Benchmark for CaCu5-type NdPt5

Formation energy
- calculated, r2SCAN meta-GGA: -0.778 eV/atom
- measured: -330 kJ/mol, or -0.57 eV/atom (formation enthalpy, powder, direct synthesis calorimetry)

Volume
- calculated, r2SCAN meta-GGA: 18.41 Å³/atom
- calculated, PET-OMat-S (machine-learned potential): 18.75 Å³/atom
- calculated, DFT (PBEsol): 17.97 Å³/atom
- calculated, DFT (PBE): 18.76 Å³/atom
- calculated, SevenNet-l3i5 (machine-learned potential): 18.87 Å³/atom
- measured: 18.12 Å³/atom (diffraction)

Lattice constant a
- calculated, DFT (PBEsol): 5.335 Å
- calculated, DFT (PBE): 5.415 Å
- measured: 5.346 Å (diffraction)
- measured: 5.35 Å (quoted from Pearson's handbooks)